First-principles data

| compound | symmetry | system | method | remark | calculated minimum direct energy gap [eV] | experiment |
|---|---|---|---|---|---|---|
| Na2HgI4 | I-4 | +1% biaxial strain in the (001) plane | DFT-PBEsol | - | 2.212 | - |
| NaLiCl2 | Amm2, orthorhombic | - | HSE06@PBE | - | 6.405 | - |
| Hf3SnS8 | P-4m2, tetragonal | - | hybrid DFT (HSE06) | - | 0.224 | - |
| GeO2 | P63/mmc | - | DFT-PBE | - | 2.862 | GeO2 (rutile, P42/mnm): band gap = 4.68 eV (10 K, optical absorption) |
| GeHf3O8 | C2, monoclinic | under +2.25% shear between [001] and [010] | hybrid DFT (HSE06) | - | 6.015 | - |
| A-type Lu2O3 | P-3m1, trigonal | - | HSE06@PBE | - | 5.806 | Lu2O3 (cubic, Ia-3): band gap = 5.8 eV |
| NaLiAl2S4 | C222_1, orthorhombic | - | HSE06@PBE | - | 4.596 | - |
| MgZnO2 | P-4m2, tetragonal | +1% isotropic strain within the (001) plane | HSE06@PBE | - | 3.591 | MgZnO2 (alloy, P63mc): band gap = 4.5 eV (film) |
| sinoite (Si2N2O) | - | - | hybrid DFT (HSE06) | - | 6.578 | - |
| Cs2Cu2Br5I | Fmm2, orthorhombic | - | PBE0 | - | 1.087 | - |
| SnZnS2 | Pm | +2% uniaxial strain along [100] | HSE03 | doubtful: the step to a band edge, which was taken from another method's bands, may not hold here | 0.491 | - |
| InGaAsSb | R3m, rhombohedral | - | hybrid DFT (HSE06) | - | 0.506 | - |
| ferroelectric LiTaO3 | R3c, rhombohedral | - | DFT-PBEsol | - | 3.869 | smallest direct gap = 4.9 eV (298 K) |
| Ga8TeSe7 | P3m1 | +1.5% uniaxial strain along [11-20], other dimensions held | vdW-DF-C09 | - | 0.439 | - |
| K2Na2H4SeS3 | Cm, monoclinic | under +4.5% shear between [100] and [010] | HSE03 | - | 3.714 | - |
| W3MoO12 | P4, tetragonal | -1% uniaxial strain parallel to [001] | PBE0@PBE | - | 2.946 | - |
| Ba3GeSe4 | Pm-3m, cubic | - | HSE06@PBE | doubtful: the k-mesh, or the interpolation on it, may be too coarse | 1.758 | - |
| CaAl2ZrO6 | R32, rhombohedral | - | HSE06@PBE | - | 5.692 | - |
| Pb4SnSe5 | I4/mmm, tetragonal | - | DFT-PBE | doubtful: the gap is so narrow that the bands may be crossed or inverted | 0.142 | - |
| LaYO3 | P3m1, trigonal | - | SCAN | - | 4.873 | - |
| Hg4SSe3 | P3m1, trigonal | - | r2SCANh | doubtful: the k-mesh, or the interpolation on it, may be too coarse | 0.251 | - |
| Li2BiSbO4 | Pmma, orthorhombic | - | hybrid DFT (HSE06) | - | 1.389 | - |
| LuScSi2O7 | C2, monoclinic | external pressure of 2 GPa | mBJ | - | 6.140 | - |
| ScI3 | P-31m, trigonal | - | hybrid DFT (HSE06) | - | 3.116 | - |